Simulation summary

Q: What does r2SCAN+D3(BJ) give for C11H7N (P21) (at 3 GPa)?
A: The mean atomic volume is 8.4 A^3/atom.
In the lab, C11H7N (P21) at ambient pressure shows a volume of 10.20 Å³/atom (100 K, diffraction).

Q: What does r2SCAN meta-GGA give for rhombohedral In7 N1 P6 (R3m, #160)?
A: The mean atomic volume is 24.2 A^3/atom.